Q: What does DFT (LDA) give for AlB$_2$P$_3$ (space group P$\bar{6}$m2)?
A: The ΔE$_f$ is 0.05 eV per atom.

Task: estimate the optB86b-vdW result for GeSiCSn (space group R3m) (remark: doubtful: it includes the strain energy of another functional's geometry).
Answer: ΔE$_f$ 0.18 eV per atom

Q: What does DFT-r2SCAN give for Zr$_2$Ti$_2$Ge$_3$Si$_5$ (space group C2)?
A: The ΔE$_f$ is -0.46 eV per atom.

Task: estimate the AM05 result for Al$_2$GaN$_3$ (space group P3m1) (remark: doubtful: it includes the strain energy of another functional's geometry).
Answer: ΔE$_f$ -1.21 eV per atom

Q: What does DFT-PBE give for AlGa2P2As (space group Imm2)?
A: The ΔE$_f$ is -0.45 eV per atom.

Task: estimate the MACE-MPA-0 (machine-learned potential) result for BaPbSn2O6 (space group I4mm).
Answer: ΔE$_f$ -1.94 eV per atom

Q: What does r2SCAN+rVV10 give for Sc$_6$AlN$_7$ (space group C2/m)?
A: The ΔE$_f$ is -2.10 eV per atom.

Task: estimate the vdW-DF result for In$_4$BSb$_5$ (space group R3m).
Answer: ΔE$_f$ 0.12 eV per atom

Experimentally, HfTiO4 (orthorhombic alpha-PbO2 type, disordered, Pbcn) has a formation enthalpy of -2034 kJ/mol (powder, 298 K, oxide-melt solution calorimetry with tabulated oxide enthalpies).
Task: estimate the SevenNet-l3i5 (machine-learned potential) result for HfTiO$_4$ (space group R$\bar{3}$m).
Answer: ΔE$_f$ -3.10 eV per atom

When SiC (cubic, beta, F-43m) is measured, the formation enthalpy is -65.3 kJ/mol (298.15 K).
Q: What does DFT (LDA) give for 19H-SiC (remark: doubtful: it includes the strain energy of another functional's geometry)?
A: The ΔE$_f$ is -0.25 eV per atom.

Task: estimate the DFT-PBE result for Si$_4$Ge$_3$C (space group Pm).
Answer: ΔE$_f$ 0.30 eV per atom

Task: estimate the MACE-MPA-0 (machine-learned potential) result for Lu$_2$Zr$_2$O$_7$ pyrochlore.
Answer: ΔE$_f$ -3.57 eV per atom

Q: What does rev-vdW-DF2 give for HfMoPb$_2$S$_4$ (space group P$\bar{6}$m2)?
A: The ΔE$_f$ is -0.93 eV per atom.

Q: What does DFT-PBE give for MgHgZn$_2$S$_4$ (space group P3m1)?
A: The ΔE$_f$ is -0.76 eV per atom.

Q: What does PET-OMat-S+D3(BJ) (machine-learned potential) give for CuAu-ordered GaAlN2 (space group P-4m2)?
A: The ΔE$_f$ is -1.07 eV per atom.

Q: What does DFT-PBEsol give for cubic perovskite SrNbO$_3$?
A: The ΔE$_f$ is -2.97 eV per atom.

Q: What does DFT (LDA) give for La$_2$VRuO$_6$ (space group P4/mmm) (remark: not the ground state; doubtful)?
A: The ΔE$_f$ is -2.88 eV per atom.

Task: estimate the MACE-MPA-0 (machine-learned potential) result for GdGa$_2$AlO$_6$ (space group Cm).
Answer: ΔE$_f$ -2.61 eV per atom

Q: What does DFT-r2SCAN give for Zn2SSe (space group R-3m) (remark: doubtful: it includes the strain energy of another functional's geometry)?
A: The ΔE$_f$ is -0.58 eV per atom.

Q: What does DFT-PBEsol give for SnPb$_6$Ge$_7$ (space group C2)?
A: The ΔE$_f$ is 0.25 eV per atom.

Task: estimate the DFT-PBEsol result for SnHfSiO$_6$ (space group P1).
Answer: ΔE$_f$ -2.56 eV per atom

Q: What does PET-OMat-S (machine-learned potential) give for Co$_6$Ge$_2$Si (space group P$\bar{6}$)?
A: The ΔE$_f$ is -0.19 eV per atom.

Task: estimate the rev-vdW-DF2 result for ReMo3S8 (space group Pmm2, no. 25).
Answer: ΔE$_f$ -0.88 eV per atom

Task: estimate the PW91 result for Ba$_2$CuS$_3$ (space group P$\bar{6}$) (remark: doubtful: it includes the strain energy of another functional's geometry).
Answer: ΔE$_f$ -1.23 eV per atom